Computed values

compound, symmetry, functional, result, experiment
RbClF4, I4/mcm, HSE, calculated band-gap energy 5.53 eV, -
PbBr₂, #166, HSE, "calculated smallest direct band-gap energy E_g,dir 3.40 eV", "PbBr2 (Pnma): optical gap 3.97 eV (8 K, polarized reflectance)"
B2 CsF, -, HSE, calculated band-gap energy 7.99 eV, "CsF (rock salt, Fm-3m): band gap 9.8 eV (mostly low-temperature values)"
AlGa₄GeSb₄, #82, "PBEsol, Reuss's bound at 300 K", PBEsol Reuss bulk modulus K_R at 300 K 51.5 GPa, -
Hg₂CuSbF₆, #162, r2SCAN+rVV10, net magnetic moment μ 0.00 μB/atom, -
Al₃SrSi, #123, linear response in PBEsol, dimensionless e-ph coupling constant 0.56, -
Li4Al3Si3O12Cl, P-43n, r2SCAN+rVV10, static dielectric constant ε_0 5.0, -
CsScS₂O₈, #147, r2SCAN+rVV10, net magnetic moment μ 0.00 μB/atom, -
TiNa₂Si₄O₁₁, #79, r²SCAN, static dielectric constant ε_0 6.8, -
Hf₂NCl₂, #166, r²SCAN, "signed spin polarisation of the current (majority +, minority −) 0.0 %; smallest principal plasma frequency 0.61 eV; maximum plasma frequency over all directions 5.54 eV; ρλ 19.6 10⁻¹⁶ Ω m²; ρ_0λ along the optimal transport axis 13.1 10⁻¹⁶ Ω m²; root-mean-square band velocity at E_F 8.08 10⁵ m/s", -
TaYPb₂O₆, #225, r²SCAN, crystal density 8.85 g/cm^3; energy relative to competing phases 118 meV atom⁻¹; atomisation energy per atom 6.00 eV/atom, -
NiP₄, #4, r²SCAN, cell volume per atom 16.4 A^3/atom, -